Calculations on (SF6)(F2) in C2/c with r²SCAN+rVV10 yield a volume of 12.5 Å³ per atom.
With r2SCAN, we obtain for LaZn3As3 (lanthanum zinc arsenide) in P-3m1 a volume of 22.4 Å³ per atom. When LaZn3As3 (Pnma) is measured, the volume is 21.41 Å³/atom (296 K, diffraction).
Calculations on AgPt5F28 (silver platinum fluoride) in P-1 with r2SCAN yield a volume of 16.1 Å³ per atom.
Calculations on Ba2LuHfHO5 in Pma2 with r2SCAN yield a volume of 15.2 Å³ per atom.
With HSE06, we obtain for NaYBe13Se15 (sodium yttrium beryllium selenide) in P-6c2 a volume of 17.6 Å³ per atom.
Calculations on LiTi13Al26 in Pmmm with r2SCAN yield a volume of 15.7 Å³ per atom.
Calculations on AgCrO4 (silver chromium oxide) in Pnma with r²SCAN+U yield a volume of 14.1 Å³ per atom.
Calculations on MoFeSi2 in P21 with r2SCAN yield a volume of 13.0 Å³ per atom.
With r²SCAN+rVV10, we obtain for Na2TeO3 in P21/c a volume of 13.9 Å³ per atom. Experiment gives it a volume of 14.67 Å³/atom (diffraction).
With rev-vdW-DF2, we obtain for K2Th2As3 (potassium thorium arsenide) in R-3m a volume of 35.2 Å³ per atom.
Calculations on PdSc32Se32S15 in Cm with r²SCANh yield a volume of 23.1 Å³ per atom.
Calculations on Sc3Al2 in P42/mnm with PBEsol yield a volume of 20.6 Å³ per atom.
With r2SCAN, we obtain for Sc2CoAs in Pmmn a volume of 19.2 Å³ per atom.
Calculations on Ni7Ge (nickel germanide) in Fm-3m with r2SCAN yield a volume of 10.8 Å³ per atom.
With r2SCAN, we obtain for NdPtSn in P-62m a volume of 23.0 Å³ per atom.
Calculations on Ir4SiTe7 in R3 with r2SCAN yield a volume of 21.9 Å³ per atom.
With r²SCAN+rVV10, we obtain for Tb2Br3 in C2/m a volume of 29.4 Å³ per atom.
Calculations on Cu3ZnTi24Se48Br in Pm with r²SCAN+rVV10 yield a volume of 23.7 Å³ per atom.
With r2SCAN, we obtain for LuRu2P2 (lutetium ruthenium phosphide) in I4/mmm a volume of 15.1 Å³ per atom.
With r²SCANh, we obtain for Ag31Cu(SO4)8Te8 in P1 a volume of 16.6 Å³ per atom.
Calculations on Zr15WO9N16 in R3 with r2SCAN yield a volume of 12.7 Å³ per atom.
Calculations on AlS (aluminum sulfide) in P-62c with rev-vdW-DF2 yield a volume of 22.4 Å³ per atom.
Calculations on the Ce-Pt compound CePt3 in Pm-3m with PBEsol yield a volume of 17.4 Å³ per atom.
Calculations on CsNb2O4 in Pmm2 with r2SCAN yield a volume of 16.1 Å³ per atom.
Calculations on Zr5TaC6 (zirconium tantalum carbide) in P-3m1 with r2SCAN yield a volume of 12.7 Å³ per atom.
Calculations on Ni4Pt4Cu3In4Sn4 in Amm2 with r2SCAN yield a volume of 16.8 Å³ per atom.
Calculations on Ta3V10S25 (tantalum vanadium sulfide) in P-3m1 with r2SCAN yield a volume of 19.1 Å³ per atom.
Calculations on MgNb2O4 (magnesium niobium oxide) in Pbcn with r2SCAN yield a volume of 11.2 Å³ per atom.
Calculations on In2Sn2O7 (indium tin oxide) in Pnma with r2SCAN yield a volume of 12.2 Å³ per atom.
Calculations on HgAl2Te4 (mercury aluminum telluride) in I-42m with r2SCAN yield a volume of 32.7 Å³ per atom.
Calculations on Sc5O7 in C2/m with r2SCAN yield a volume of 10.9 Å³ per atom.
Calculations on CoTa2F12·2H2O in P1 with r²SCAN+rVV10 yield a volume of 12.7 Å³ per atom.